Compound; Space group; System; Functional; Remark; Result; lab value
CaSrBr4; P4/nmm; cell parameters taken from SrPbBr4; HSE06@PBE; -; calculated E_g (direct) 4.216 eV; -
Al6Cu2Mo2Ta; Cm; -0.8% biaxial strain parallel to (001); PET-OMat-S (machine-learned potential); -; average volume per atom 15 Å³/atom; -
ReSTe; -; sheet; WC; -; N(E) within ~0.2 eV of E_F 0.851 states/eV per atom; -
SnCaLi; P-6m2; -; PET-OMat-S (machine-learned potential); without LO-TO splitting; highest optical phonon frequency at Γ 334 cm-1; -
TiSe2; -; nanosheet; r2SCAN; -; "avg. NN distance r_NN 2.556 Å; out-of-plane distance between the outermost atoms 3.047 Å; lattice parameter a 3.554 Å; ⟨d⟩ from the Ti site to its 6 NNs 2.556 Å"; -
Mo2SSe3; -; nanosheet; r2SCAN; -; orientationally averaged effective hole mass (harmonic average) 0.600 m0; -
Ni6CoMn; P4/mmm; -1% strain applied along the [110] axis; PBEsol; -; "lattice parameter a 3.468 Å; cell length c 7.043 Å; density ρ 9.138 g/cc; avg. NN distance r_NN 2.440 Å; shortest bond length from Mn to its first coordination sphere 2.440 Å; longest Mn bond length in the first coordination shell 2.499 Å"; -
AlPO4; P21; +1.5% biaxial strain parallel to (010); HSE06@PBE; -; calculated E_g (direct) 7.214 eV; -
Zr2PbSrO6; Pmm2; -; PBE; doubtful; orientationally averaged effective hole mass (harmonic average) 1.911 m0; -
CSi3O8; P3m1; -; MACE-MPA-0 (machine-learned potential); without LO-TO splitting; highest optical phonon frequency at Γ 1331 cm-1; -
L10 FeNi; -; -; LDA; -; average volume per atom 10 Å³/atom; volume = 11.49 Å³/atom (diffraction)
ReMoO6; P4/nmm; -1.5% biaxial strain in the (001) plane; MACE-MPA-0 (machine-learned potential); -; "strain-induced change in total energy 8.176 meV atom⁻¹; mean in-plane normal stress in the tension-positive convention -6.064 GPa"; -
Cu5Co3; P2/m; -; SevenNet-0 (machine-learned potential); -; formation energy from the elements 0.1 eV atom⁻¹; -
HfSiO4; F-43m; -3.6% uniaxial strain along [111], other dimensions held; HSE06@PBE; -; calculated E_g (direct) 6.418 eV; -
WFe7; Im-3m; -; LDA; -; magnetic moment per atom 1.7 Bohr magnetons per atom; -
ZrHfSr2O6; P4/mmm; -; TASK; -; CBM effective mass 0.55 m0; -
SbVC2; R3m; -; PBE+D3(BJ); -; formation energy from the elements 0.8 eV atom⁻¹; -
Hf2W2CN3; P-6m2; -; PBE; doubtful: it includes the strain energy of another functional's geometry; formation energy from the elements -0.7 eV atom⁻¹; -
Cr2MgO4; I41/amd; +1% biaxial strain parallel to (001); mBJ; doubtful; CBM effective mass 1.94 m0; -
Nb2Zr; Fd-3m; -; r2SCAN; -; "density ρ 7.621 g/cc; avg. NN distance r_NN 2.933 Å; lattice parameter a 7.846 Å; ⟨d⟩ from the Nb site to its 6 NNs 2.774 Å"; -
Li3BiS3; R3c; -; PBE0; -; calculated band gap E_g 4.1 eV; -
InAlN2; P4/mmm; -; HSEsol; -; calculated E_g (direct) 3.576 eV; Al0.5In0.5N (alloy, wurtzite, P63mc): optical gap = 2.56 eV (film, sputtered on sapphire, degenerate n-type 10^20-10^21 cm-3, Burstein-Moss shifted)
Ru4LaCe; F-43m; external pressure of 4 GPa; PBEsol; -; "lattice parameter a 7.470 Å; density ρ 10.89 g/cc; avg. NN distance r_NN 2.790 Å; shortest bond length from Ru to its first coordination sphere 2.636 Å; longest Ru bond length in the first coordination shell 2.645 Å; ΔV/V_0 -2.164 %"; -
InBAl2N4; P-42m; -; RPBE; -; average volume per atom 11 Å³/atom; -
TiHf2NbO8; Cmm2; -; r2SCAN; -; "lattice parameter a 6.701 Å; b-axis length 6.761 Å; cell length c 6.276 Å; density ρ 7.308 g/cc; avg. NN distance r_NN 2.016 Å"; -
Al6CuPt2; P-3m1; external pressure of 6 GPa; PBEsol; -; N(E) within ~0.2 eV of E_F 0.330 states/eV per atom; -
AgLuS2; I41/amd; -1.6% biaxial strain parallel to (100); PBEsol; -; "cell length c 11.32 Å; density ρ 7.304 g/cc; avg. NN distance r_NN 2.611 Å; shortest bond length from Lu to its first coordination sphere 2.613 Å; longest Lu bond length in the first coordination shell 2.680 Å; ε_⊥ (normal to the (100) plane) 1.064 %"; -
Ga2TeSe; P-3m1; +3.6% biaxial (0001) strain at constant perpendicular cell length; PBE+D3(BJ); -; "avg. NN distance r_NN 2.548 Å; shortest bond length from Te to its first coordination sphere 2.680 Å; longest Te bond length in the first coordination shell 2.681 Å"; -
FeB-type NiY; Pnma; external pressure of 2.5 GPa; PBEsol; -; "longest Y bond length in the first coordination shell 2.869 Å; ΔV/V_0 -2.845 %"; -
Mo2SSe2Te; P3m1; -; HSE06; -; calculated band gap E_g 1.0 eV; -
AlS; -; nanosheet, cell parameters taken from GaS; optB88-vdW; -; conduction band minimum below the vacuum level 4.0 eV; -
antifluorite Li2Se; -; -; PBEsol; -; CBM effective mass 0.37 m0; -